DFT results

When Sn4S5Se3 (space group Cm, monoclinic) (at 4 GPa) is calculated with rev-vdW-DF2, the theoretical energy band gap is 0.24 eV. In the lab, SnS1.25Se0.75 (alloy, P-3m1) at ambient pressure shows an optical gap of 1.71 eV (300 K, piezoreflectance).